DFT results

When In2GaAlN4 (space group P3m1) (uniaxial strain ε = -1.2% along [0001]) is calculated with PBE0@PBE, the calculated smallest direct gap is 2.189 eV.
When Ta3WS8 (space group Imm2) is calculated with DFT-LDA, the volume is 17.3 Å³ per atom.
We ran HSE06@PBE on LaHfNO2 (space group Pmma) and found that its calculated smallest direct gap is 2.500 eV. Experiment gives LaHfNO2 (Pnma) a band gap of 3.35 eV.
We ran r²SCAN+rVV10 on Bi2Sb2Se3STe2 (space group Pm) and found that its calculated smallest direct gap is 0.761 eV.
We ran CHGNet 0.3.0 (machine-learned potential) on CoNi2Sn6 (space group I4/mmm) (biaxially strained by -1.6% in the (001) plane) and found that its energy relative to the unstrained cell is 2.101 meV/atom and its mean in-plane stress, positive in tension is -1.017 GPa.
We ran DFT (PBE) on HfMgZn4 (space group Pmma) (biaxially strained by -0.75% in the (001) plane) and found that its lattice constant a is 5.219 Å, its lattice constant b is 5.147 Å, its lattice constant c is 7.334 Å, its density is 7.828 g/cm³, its mean distance to the nearest neighbour is 2.704 Å and its shortest distance from Hf to its first shell of neighbours is 2.974 Å.
We ran HSE06@PBE on Sr2HfSnO6 (space group P4/mmm) and found that its calculated smallest direct gap is 4.864 eV.
We ran DFT (PBEsol) on Na2La2Si3O10 (space group I4/mmm) and found that its electron effective mass is 0.43 electron masses.
We ran RPBE on BaFe2PbO6 (space group P4/mmm) (biaxially strained by -1.6% in the (001) plane) and found that its magnetic moment is 0.71 μB per atom.
We ran r²SCAN+rVV10 on PbSnI4 (space group R-3m) and found that its bulk modulus is 14 GPa.
When Ba2ZrSnO6 (space group P4/mmm) is calculated with rigid-ion Morse (force field), the volume is 14.4 Å³ per atom.
We ran DFT (PBEsol) on MnFe2Ni3 (space group P4/mmm) (biaxially strained by +0.5% in the (001) plane) and found that its magnetic moment is 1.30 μB per atom.
We ran PBEsol+D3 on Al3GaH12 (space group R-3m) and found that its calculated band gap is 1.89 eV.
When NaLiClI (space group R3m) (at 2 gigapascals) is calculated with LAK, the calculated band gap is 4.14 eV.
When Mg3Zn3STe5 (space group P3m1) is calculated with PET-OMat-S+D3(BJ) (machine-learned potential), the formation energy is -0.68 eV per atom.
We ran DFT (PBEsol) on Y2HfGeO7 (space group Cm) (uniaxial strain ε = +0.8% along [010]) and found that its lowest optical phonon at the zone centre (negative if imaginary) is 96.82 cm⁻¹, its mean electronic relative permittivity is 3.622 and its long-wavelength refractive index (mean over directions) is 1.903.
When TiS (space group P63/mmc) is calculated with DFT (PBEsol), the density of states within about 0.2 eV of the Fermi level is 0.566 states/eV per atom and the mean Fermi velocity is 2.792 10⁵ m/s.
When MgSn2ZnO4 (space group Imm2) (at 3 GPa) is calculated with r²SCAN+rVV10, the lattice constant a is 5.405 Å, the lattice constant b is 5.511 Å, the lattice constant c is 8.173 Å, the density is 5.335 g/cm³, the mean distance to the nearest neighbour is 2.036 Å and the mean distance from the Mg site to its 4 nearest neighbours is 1.984 Å.
We ran HSE06 hybrid DFT on TiSi2O6 (space group C222) and found that its calculated band gap is 5.96 eV.
When Ti4MoN5 (space group R-3m) is calculated with PW91, the density of states within about 0.2 eV of the Fermi level is 0.426 states/eV per atom.
When In4Sb3As (space group P-43m) is calculated with RPBE, the Vickers hardness (empirical estimate) is 2.908 GPa, the longitudinal speed of sound in a polycrystal is 3.463 km/s, the transverse speed of sound in a polycrystal is 1.933 km/s and the elastic Debye temperature is 193.7 K.
When SnSi3O8 (space group C2) (at 5 gigapascals) is calculated with DFT (PBEsol), the electron effective mass is 0.61 electron masses.
We ran r²SCAN+D3(BJ)-ATM on Ge2CSe6 (space group C222) and found that its volume is 29.5 Å³ per atom.
We ran DFT (PBEsol) on InGaSb2 (space group Pmmn) (remark: doubtful) and found that its longest distance from In to its first shell of neighbours is 3.401 Å.